First-principles data

Within DFT (PBE), ordered Si0.5Ge0.5 in Pmma, no. 51 is found to have a V/N of 22.1 A^3/atom.
A sheet of TaSeTe in R3m (3 layers) was studied in PBE+D3(BJ), where its electronic density of states near the Fermi level (within about 0.2 eV) equals 0.866 states/eV per atom.
Within DFT-LDA, the point defect Si_P in Ga3NPAs in P3m1, no. 156 (sublattice concentration 1/4) is found to have an electronic density of states near the Fermi level (within about 0.4 eV) of 0.139 states/eV per atom.
ordered Bi2S1.5Te1.5 in Cm, no. 8 was studied in PBE+D3(BJ), where its heat of formation equals -0.33 eV per atom.
The (100) surface of β-Ga2O3 in C2/m (18.2 Å film) was studied in HSE06@PBE, where its calculated band gap equals 3.65 eV. When bulk Ga2O3 (β, C2/m) is measured, the optical gap is 4.7 eV (single crystal, (100) face, UV transmission).
Within MACE-MPA-0 (machine-learned potential), the point defect Te_As (next to 2 Ga and 2 In) in InGa3PAs3 in Pm, no. 6 (sublattice concentration 1/12) is found to have a substitution energy of 0.13 eV.
The (0001) surface of intermetallic WPb2 in P6222, no. 180 (7.6 Å thin film) was studied in DFT (PBE), where its electronic density of states near the Fermi level (within about 0.2 eV) equals 1.317 states/eV per atom.
BiTeI (bismuth telluride iodide) in P3m1, no. 156 was studied in DFT-LDA, where its calculated band gap equals 1.11 eV. When it is measured, the band gap is 0.36 eV (trigonal polar layered, optical spectroscopy).
The (100) surface of NaNO2 in Imm2 (5.3 Å film) was studied in PBE+D2, where its calculated band gap equals 2.26 eV. In experiments on bulk NaNO2 (Imm2), the optical gap is 3.22 eV (77 K, optical absorption onset).
Within r2SCAN meta-GGA, Ca2F3Br in R3m is found to have a calculated band gap of 5.28 eV.
The (11-20) surface of intermetallic MoRu in P-6m2, no. 187 (5.5 Å thin film) was studied in DFT (PBE), where its electronic density of states near the Fermi level (within about 0.2 eV) equals 1.182 states/eV per atom.
W2Ti2C3Si in P-3m1, no. 164 was studied in DFT (PBE) (remark: doubtful: it includes the strain energy of another functional's geometry), where its heat of formation equals -0.45 eV per atom.
The (0 0 1) surface of rutile hafnium dioxide in P42/mnm, no. 136 (9.6 Å thin film) was studied in CHGNet 0.3.0 (machine-learned potential), where its γ_surf equals 1.40 J/m2.
Within DFT (PBE), NaLiZrMoO6 in R3, no. 146 is found to have a calculated band gap of 2.50 eV.
The point defect Mo_Nb in Nb (niobium metal) (sublattice concentration 1/32) was studied in DFT (PBE), where its electronic density of states near the Fermi level (within about 0.4 eV) equals 1.355 states/eV per atom.
The (0 1 0) surface of Bi4PO4Cl in C2/m, no. 12 (5.8 Å thin film) was studied in DFT (PBE), where its γ_surf equals 0.54 J/m2.